Simulation summary

compound & symmetry & method & result & observed \\
\hline
Co3Ir & Pmm2 & r2SCAN & ρλ along the worst axis 10.6 ×10⁻¹⁶ Ω m²; current spin polarization 32 % & - \\
Sc$_2$PtAu & P4/mmm & r2SCAN & volume-normalized absorption cross section of a small nanosphere in water (400–700 nm) 30 μm²/μm³; volume-normalized absorption cross section of a small nanosphere in water (700–1350 nm) 6.3 μm²/μm³ & - \\
Ag5In3 & Cmmm & r2SCAN & DOS(E$_F$) 0.30 per eV per atom & - \\
Cs$_2$PaBr$_6$ & Fm$\bar{3}$m & r2SCAN+rVV10 & μ_Pa 0.96 Bohr magnetons & - \\
Cu$_5$Au$_2$Zn & I4/mmm & r2SCAN & D(E$_F$) with spin-orbit interaction 0.29 per eV per atom & - \\
ScVRu & Cmcm & r2SCAN & volume per atom 15.8 Å^3/atom & - \\
Y$_2$Ni$_4$SbAs$_3$ & P$\bar{4}$m2 & r2SCAN & R at λ = 450 nm 47 %; R at λ = 550 nm 50 %; R at λ = 633 nm 49 %; R at λ = 650 nm 49 % & - \\
Fe$_2$CoB$_2$ & Immm & r2SCAN & net magnetic moment μ 1.09 μ_B/atom & - \\
FrTl$_2$NbS$_4$ & I$\bar{4}$2m & r2SCAN+rVV10 & n(Tl 6s) per atom summed over filled states 1.9; barycentre of the filled part of the Tl 6s band referenced to the valence band edge E$_v$ -3.72 eV; n(Tl 6p) per atom summed over filled states 0.9; n(Nb 4d) per atom summed over filled states 3.8; n(S 3p) per atom summed over filled states 4.6; barycentre of the filled part of the S 3p band referenced to the valence band edge E$_v$ -1.45 eV & - \\
Cs$_3$TlHg$_2$Br$_8$ & P$\bar{3}$m1 & r2SCAN+rVV10 & theoretical E$_g$ (direct) 2.51 eV; theoretical band gap with SOC 1.93 eV & - \\
LaNi$_3$Cu$_9$ & C2/m & r2SCAN & Cu–Cu nearest-neighbor distance 2.40 Å; NN Ni–Cu separation 2.40 Å; NN La–Cu separation 2.98 Å & - \\
LuCuB5O10 & Ibam & r2SCAN & volume per atom 9.7 Å^3/atom & LuCuB5O10 (Iba2): volume = 9.70 Å³/atom (diffraction) \\
PdAuS$_2$ & R$\bar{3}$m & r2SCAN & reflectance trough wavelength 560 nm; R at the reflectance dip 40 % & - \\
CaRu$_2$GaP & I4mm & r2SCAN & interband contribution to ε$_2$ at 0.5 eV 26; interband contribution to ε$_2$ at 0.75 eV 32; interband contribution to ε$_2$ at 1 eV 31; interband contribution to ε$_2$ at 1.25 eV 28; interband contribution to ε$_2$ at 1.5 eV 20; interband contribution to ε$_2$ at 2 eV 15 & - \\
La4Y3ScTe8 & R-3m & r2SCAN+rVV10 & elastic stiffness C11 96.9 GPa; elastic stiffness C12 35.5 GPa; elastic stiffness C13 58.7 GPa; elastic stiffness C33 77.7 GPa; elastic stiffness C44 52.7 GPa; elastic stiffness C14 -29.3 GPa & - \\
Sr$_6$MnIn(BO$_3$)$_6$ & P$\bar{1}$ & r2SCAN+U & n(B 2p) per atom summed over filled states 1.0; barycentre of the filled part of the B 2p band referenced to the valence band edge E$_v$ -5.02 eV; n(O 2p) per atom summed over filled states 5.1; barycentre of the filled part of the O 2p band referenced to the valence band edge E$_v$ -3.35 eV & - \\